Computed values

- In3GaP2Sb2 (#5), under biaxial strain of +2% in the (100) plane: DFT-PBEsol (remark: without LO-TO splitting) ω_max(Γ) 323 cm⁻¹
- In3ScO6 (#148): MACE-MPA-0 (machine-learned potential) elastic modulus C44 63.33 GPa, Hill-averaged Poisson ratio 0.326, polycrystalline P-wave velocity 6.130 km/s, speed of sound (shear waves, polycrystal) 3.115 km/s, Debye temperature from elastic constants 438.5 K
- Ag8Al (I4/mmm), +3% biaxial strain in the (110) plane, other dimensions held: DFT-PBEsol lowest Γ-point phonon frequency excluding acoustic modes (imaginary reported as negative) 69.44 cm⁻¹
- Mg2HfO4 (#12), biaxially strained by -2.25% in the (100) plane, cell otherwise fixed: optB88-vdW computed E_g^dir 4.136 eV
- YInSe2 (#166): SOGGA bulk modulus 43 GPa
- zinc-blende beryllium sulphide (#216), under biaxial strain of -1% in the (110) plane: DFT-r2SCAN D_calc 2.394 g cm⁻³, average nearest-neighbour interatomic distance 2.093 Å, smallest first-neighbour distance of sulfur 2.093 Å, maximum first-shell bond length around sulfur 2.105 Å, lattice strain Δd/d_0 of the (110) planes 0.474 % [observed: unstrained BeS (ZnS type, F-43m): density = 2.36 g/cm³]
- Hg3Zn2Al (#65): SOGGA (remark: doubtful: it relaxed to a cell whose proportions differ from the given one's by over 8%) near-Fermi-level density of states (DOS, window half-width ≈ 0.2 eV) 0.304 states/eV per atom
- ordered Cs0.5Rb0.5Br2 (#12): DFT-PBEsol (remark: doubtful) electron band mass 0.74 mₑ
- NaLuPoTe (#160), m/n superlattice, m = 1, n = 1: PET-MAD-S 1.6 (machine-learned potential) Debye temperature from elastic constants 179.6 K
- SrTlO6I (#149): PBEsol+D3 lowest Γ-point phonon frequency excluding acoustic modes (imaginary reported as negative) 44.58 cm⁻¹
- w-boron nitride, -1.2% axial strain in the [1-100] direction: DFT-r2SCAN energy difference ΔE with respect to the unstrained lattice 2.733 meV per atom, tension-positive uniaxial stress -11.79 GPa
- wurtzite boron monophosphide: DFT-HSE06 computed band gap 1.71 eV [observed: BP (F-43m): band gap = 2.0 eV (298 K)]
- Nb2W2CN3 (#6): DFT-PBEsol near-Fermi-level density of states (DOS, window half-width ≈ 0.2 eV) 0.253 states/eV per atom, G_H 243.0 GPa, Young's modulus (Voigt–Reuss–Hill average) 597.9 GPa, Hill-averaged Poisson ratio 0.230, polycrystalline P-wave velocity 7.566 km/s, speed of sound (shear waves, polycrystal) 4.479 km/s
- MgAuAs (#186): DFT-PBEsol lowest Γ-point phonon frequency excluding acoustic modes (imaginary reported as negative) 47.05 cm⁻¹
- rhombohedral molybdenum(IV) sulfide: PET-OMat-S+D3(BJ) (machine-learned potential) (remark: without LO-TO splitting) ω_max(Γ) 452 cm⁻¹ [observed: MoS2 (P63/mmc): highest zone-centre phonon = 470 cm⁻¹ (300 K, infrared reflectivity)]
- CsCl-type iron monosilicide, under biaxial strain of -2% in the (111) plane: DFT-r2SCAN a 2.709 Å, D_calc 7.020 g cm⁻³, average nearest-neighbour interatomic distance 2.325 Å, smallest first-neighbour distance of silicon 2.325 Å, maximum first-shell bond length around silicon 2.408 Å, lattice strain Δd/d_0 of the (111) planes 1.996 % [observed: FeSi (Pm-3m): a = 2.77 Å (film, X-ray diffraction); unstrained FeSi (P213): density = 6.1 g/cm³ (300 K)]